GeB2As4O11 (C2) was studied in HSE06 (remark: without LO-TO splitting), where its highest Γ-point phonon frequency equals 1392 cm-1.

AlBeLiO3 (R3m) was studied in HSE06, where its computed minimum vertical gap between the valence and conduction bands equals 8.81 eV.

Within r2SCAN+U, AlBe2CuO4 (R-3m) is found to have a total magnetic moment per atom of 0.00 Bohr magnetons per atom.

The (11-23) surface of Sn2Mg6Ca3Si3 (P6_3/m) was studied in r2SCAN, where its surface energy γ equals 0.82 J m⁻².

Ti3MgN4 (Pm-3m) (wavelength: 633, thickness: 10) was studied in PBEsol, for the best-conducting or the mean polarisation, where its lowest plasmon energy for the most conductive or the average polarisation equals 1.73 eV.

Within r2SCAN+rVV10, ZrTeSe2 (P2_1/c) is found to have an atomic volume of 26.5 Å3/atom.

P4S6 (P2_1/c) was studied in HSE06, where its computed minimum vertical gap between the valence and conduction bands equals 3.13 eV.

Within r2SCAN+rVV10, VO5P (P4/n) is found to have a D_calc of 3.51 g/cm³, a ΔE vs. competing phases of -80 meV per atom and an E_coh per atom of 5.72 eV atom⁻¹.

Within HSE06, SnGe5O12 (P-31m) is found to have a computed SOC-corrected band gap of 3.32 eV.

The (170) surface of Al2NiZr (Cmcm) (without spin polarization) was studied in r2SCAN+rVV10, where its surface energy γ equals 2.25 J m⁻².

Si2B2O7 (Pmn21) was studied in HSE06, where its computed minimum vertical gap between the valence and conduction bands equals 8.29 eV, its D_calc equals 2.54 g/cm³ and its ΔE vs. competing phases equals 91 meV per atom.

Within r2SCAN, CaV2O6 (C2/m) is found to have a bulk modulus B_0 of 62 GPa. In experiments on it, the bulk modulus is 49.1 GPa (powder, high-pressure synchrotron X-ray diffraction).

Within r2SCAN, TaSn3O8 (Immm) is found to have an atomic volume of 12.2 Å3/atom.

Within r2SCAN+U, the (111) surface of TiNiNa2O4 (C2/c) is found to have a surface energy γ of 0.94 J m⁻².

Be4Hf3ScGe4 (P-3m1) was studied in r2SCAN, where its resistivity ρ at 300 K equals 18.2 μΩ cm.

Within r2SCAN, YNa2O2F (P-3m1) is found to have an atomic volume of 13.3 Å3/atom.

NbYB4 (P6/mmm) was studied in r2SCAN, where its formation enthalpy equals -0.79 eV atom⁻¹.

Within anisotropic Eliashberg theory in r2SCAN, NbGe2 (P6222) (spin-orbit: if heavy) is found to have an anisotropic Migdal–Eliashberg critical temperature T_c (r²SCAN, SOC-corrected where applicable) of 7.9 K.

Ir4Sn7Ge (P-43m) was studied in r2SCAN, where its total magnetic moment per atom equals 0.00 Bohr magnetons per atom.

ScCu7La6O14 (R-3) was studied in r2SCAN, where its atomic volume equals 17.2 Å3/atom.

Within HSE06, InI (Fm-3m) is found to have a computed minimum vertical gap between the valence and conduction bands of 1.73 eV.

Within r2SCAN, Ga2Co (P4/mmm) (remark: the magnetic order is undecided) is found to have a site magnetic moment (max.) of 0.13 μ_B, a net magnetization of 0.04 T, a Fermi-level spin polarization magnitude of 5 % and an energy advantage of parallel spin alignment over the best alternative arrangement of 1 meV per magnetic atom.

Within r2SCAN, CrGaSe2 (R-3m) is found to have a shear modulus of elasticity of 34 GPa and a tensile modulus of 83 GPa.

LiSrC2N3O (Cmcm) was studied in r2SCAN, where its total magnetic moment per atom equals 0.00 Bohr magnetons per atom.

Within r2SCAN, the (101) surface of BaW6Br3Cl11 (P1) is found to have a surface energy γ of 0.12 J m⁻².

Sn2AsTe (R-3m) was studied in PBEsol, where its computed VBM–CBM gap equals 0.00 eV.

Within HSE06, BaCdTe2 (C2/c) is found to have an atomic volume of 38.8 Å3/atom.

Within HSE06, WTa2TiSr2O12 (P3) is found to have a formation enthalpy of -2.96 eV atom⁻¹.

Within derived from AMSET without the carriers' screening of phonons (r2SCAN's bands fitted to HSE06's, with spin-orbit coupling), and from the phonons' Boltzmann equation (r2SCAN), wulfenite (PbMoO4) (I41/a) (temperature: 300) is found to have a peak n-type ZT at 900 K with the lattice thermal conductivity scaled from 300 K of 0.59.

Bi2Rb3SbF12 (Pna2_1) was studied in r2SCAN (remark: without LO-TO splitting), where its highest Γ-point phonon frequency equals 534 cm-1.

Ni2AsO4F (Pnnm) was studied in r2SCAN+U, where its formation enthalpy equals -1.57 eV atom⁻¹.

Within r2SCAN+U, CoFeVO4 (P41) is found to have a site magnetic moment (max.) of 3.72 μ_B, a net magnetization of 0.00 T and an energy advantage of parallel spin alignment over the best alternative arrangement of -149 meV per magnetic atom.